Calculated properties

Calculations on Ag1 As2 Cd1 La1 [No. 156] with HSE06 hybrid DFT yield an average volume per atom of 24 Å^3/atom. Calculations on Hf2TiRu3Fe3Sn3 [Imm2] with DFT (PBEsol) yield an average volume per atom of 15 Å^3/atom. Calculations on B2 Mo1 Re1 [No. 38] with PET-OMat-S (machine-learned potential) yield an average volume per atom of 10 Å^3/atom. With HSEsol, we obtain for Cr2 Mn1 Te4 [No. 2] an average volume per atom of 25 Å^3/atom. With r2SCAN meta-GGA, we obtain for tantalum pentoxide (Ta$_{2}$O$_{5}$) [No. 59] (biaxially strained by +3% in the (001) plane) an average volume per atom of 15 Å^3/atom. As measured, unstrained Ta2O5 (Pmmm) has a volume of 12.73 Å³/atom (diffraction). Calculations on Ca1 O6 Sc2 Zr1 [No. 146] (at 2.5 gigapascals) with DFT (PBEsol) yield an average volume per atom of 12 Å^3/atom. Calculations on alpha-PbBiVO$_{5}$ (uniaxially strained by -0.5% along [001]) with PET-OMAD-S (machine-learned potential) yield an average volume per atom of 16 Å^3/atom. Calculations on PdCu2 [C2/m] (+1.2% uniaxial strain along [100]) with DFT (PBEsol) yield an average volume per atom of 13 Å^3/atom. With DFT (PBEsol), we obtain for GeS2 [I-42d] an average volume per atom of 23 Å^3/atom. Measurements on GeS2 (I-42d) find a volume of 22.88 Å³/atom (diffraction). Calculations on selenium dioxide (SeO$_{2}$) [No. 135] (biaxially strained by -1% in the (001) plane) with r2SCAN+D3(BJ) yield an average volume per atom of 14 Å^3/atom. In the lab, unstrained SeO2 (P42/mbc) shows a volume of 14.65 Å³/atom (173 K, diffraction). With DFT (PBEsol), we obtain for Bi2 Na1 Rb1 Zn2 [No. 164] an average volume per atom of 29 Å^3/atom. Calculations on Cd1 Mg1 S4 Zn2 [No. 121] with rMS-RPBEl yield an average volume per atom of 22 Å^3/atom.